formula; space group; system; functional; remark; result; experiment
TaSiC2; P3m1, #156; P substituting for C (next to 3 Si and 1 Ta), 25% P doping; rSCAN; -; mean density of states in a window of roughly ±0.4 eV centred on EF 0.221 states/eV per atom; -
stannite-type Cu2MnSnS4; -; -; revTPSS; -; "mean density of states in a window of roughly ±0.4 eV centred on EF 0.121 states/eV per atom; electron spin polarization in an energy window around EF 11.23 %; maximum site-projected spin moment 4.217 Bohr magnetons"; ordered moment = 4.28 μB (for Mn, at 2 K, by neutron diffraction, on a single crystal)
beta-TiCl3; P63/mcm; neutral Cl interstitial, 24-atom cell; DFT-LDA; doubtful; "mean density of states in a window of roughly ±0.4 eV centred on EF 0.348 states/eV per atom; net spin magnetization integrated over the cell 0.000 Bohr magnetons"; -
HfTaNbC3; Imm2; N substituting for C (site 2 of 3), 6.67% N; GGA-PBEsol; -; mean density of states in a window of roughly ±0.4 eV centred on EF 0.285 states/eV per atom; -
Si2CGe; R3m, #160; neutral C-on-Ge antisite, periodic cell with 28 atoms; DFT-LDA; -; mean density of states in a window of roughly ±0.4 eV centred on EF 0.149 states/eV per atom; -
TiC; P63/mmc, #194; -; r2SCAN+rVV10; -; mean density of states in a window of roughly ±0.4 eV centred on EF 0.120 states/eV per atom; -
SrHfRu2Si2; P4mm, #99; neutral Si-on-Ru antisite, periodic cell with 24 atoms; GGA-PBE; -; mean density of states in a window of roughly ±0.4 eV centred on EF 0.601 states/eV per atom; -
Ta4GeC3; P-43m, #215; neutral Ge vacancy defect, periodic cell with 64 atoms; optB88-vdW; -; mean density of states in a window of roughly ±0.4 eV centred on EF 0.458 states/eV per atom; -
TiMoSeTe3; P3m1, #156; P substituting for Se, 1 out of 4; rev-vdW-DF2; -; mean density of states in a window of roughly ±0.4 eV centred on EF 0.501 states/eV per atom; -
WCo2; Fd-3m, #227; -; vdW-DF-cx; -; "mean density of states in a window of roughly ±0.4 eV centred on EF 1.577 states/eV per atom; maximum site-projected spin moment 0.001 Bohr magnetons"; -
IrPt3Si4; Pm; Ga substituting for Si (site 1 of 4), 25% Ga; GGA-PBEsol; -; mean density of states in a window of roughly ±0.4 eV centred on EF 0.183 states/eV per atom; -
Co2Ni2Si7Ge; Fmm2, #42; neutral Si vacancy defect (site 3 of 5), periodic cell with 24 atoms; GGA-PBE; -; mean density of states in a window of roughly ±0.4 eV centred on EF 0.339 states/eV per atom; -
TiMo3N4; P-6m2, #187; -; r²SCAN; -; mean density of states in a window of roughly ±0.4 eV centred on EF 0.419 states/eV per atom; -
Ti2AlN; P63/mmc, #194; -; r²SCAN; -; mean density of states in a window of roughly ±0.4 eV centred on EF 0.427 states/eV per atom; -
W3Mo; Cmmm, #65; Cr substituting for Mo, 11.1% Cr doping; GGA-PBE; -; mean density of states in a window of roughly ±0.4 eV centred on EF 0.537 states/eV per atom; -
LaYTe6; -; neutral Te vacancy (next to 2 La and 4 Te) in a sheet, 32-atom cell; AM05; -; mean density of states in a window of roughly ±0.4 eV centred on EF 0.252 states/eV per atom; -
Heusler Ni2ZnGe; -; neutral Ni vacancy defect, periodic cell with 32 atoms; DFT-LDA; -; mean density of states in a window of roughly ±0.4 eV centred on EF 0.514 states/eV per atom; -
RhCuAl4; I422, #97; Zn substituting for Al, 1 out of 16; GGA-PBE; -; mean density of states in a window of roughly ±0.4 eV centred on EF 0.418 states/eV per atom; -
alpha-Sn; Fd-3m, #227; -; optB88-vdW; doubtful; mean density of states in a window of roughly ±0.4 eV centred on EF 0.102 states/eV per atom; -
Co3S4; I41/amd; Al substituting for Co (6-fold site), 1 in 12; r²SCAN; doubtful; mean density of states in a window of roughly ±0.4 eV centred on EF 0.670 states/eV per atom; -
NbWMo2S8; Pmm2, #25; Bi substituting for S (next to 1 Mo and 2 Nb), 1 out of 16; r2SCAN+rVV10; -; mean density of states in a window of roughly ±0.4 eV centred on EF 0.227 states/eV per atom; -
Ti2NbTa2C5; Cm, #8; neutral Nb-on-Ti antisite (site 1 of 2), periodic cell with 30 atoms; GGA-PBEsol; -; mean density of states in a window of roughly ±0.4 eV centred on EF 0.313 states/eV per atom; -
tetragonal WSi2; I4/mmm, #139; vanadium substituting for W, 20% V doping; LDA (VWN); -; mean density of states in a window of roughly ±0.4 eV centred on EF 0.231 states/eV per atom; -
MoNiSi; F-43m, #216; Fe substituting for Ni, 1 out of 8; rSCAN; doubtful; "mean density of states in a window of roughly ±0.4 eV centred on EF 0.696 states/eV per atom; electron spin polarization in an energy window around EF 38.12 %; net spin magnetization integrated over the cell 12.43 Bohr magnetons; maximum site-projected spin moment 1.466 Bohr magnetons"; -